Calculated properties

crystal  space group  case  theory  calculated smallest direct gap [eV]  measured
ZnCO3  R-3c  on the lattice of CdCO3  HSE06@PBE  5.111  -
antifluorite Rb2Se  Fm-3m  ε_biax = -0.75% in the (001) plane  MS2  2.575  -
LiBaF3  Pm-3m  uniaxial strain ε = +3% along [001]  HSE06@PBE  8.655  unstrained LiBaF3 (Pm-3m): optical gap 10.08 eV (single crystal, VUV absorption edge)
CsSbF6  R-3  -  DFT-PBEsol  5.152  -
BN  Fmm2  ε_biax = -1% in the (010) plane  DFT-HSE06  5.990  BN (hexagonal (h-BN), P63/mmc): smallest direct gap 6.45 eV (film, doped, 300 K, photocurrent excitation spectroscopy)
K2CaF4  I4/mmm  -  HSE06@PBE  8.212  -
Cs2AgBiBr6 double perovskite  -  -  DFT-PBE  2.307  Cs2AgBiBr6 (Fm-3m): smallest direct gap 2.5 eV (film, optical absorption)
zinc-blende SiGe  -  -1.5% (001) biaxial strain, out-of-plane dimension fixed  GW (G0W0@PBE)  2.874  -
Cu2O  Pn-3m  +1% biaxial strain in the (001) plane, other dimensions held  HSEsol  2.007  unstrained Cu2O (Pn-3m): band gap 2.17 eV
GaAlN2  R3m  at 1.5 gigapascals  HSE06@PBE  4.092  -
ScInN2  P4/mmm  +3.6% [001]/[110] shear strain  PBE0  2.687  -
TiSiO4  I-4m2  -  WC  2.394  -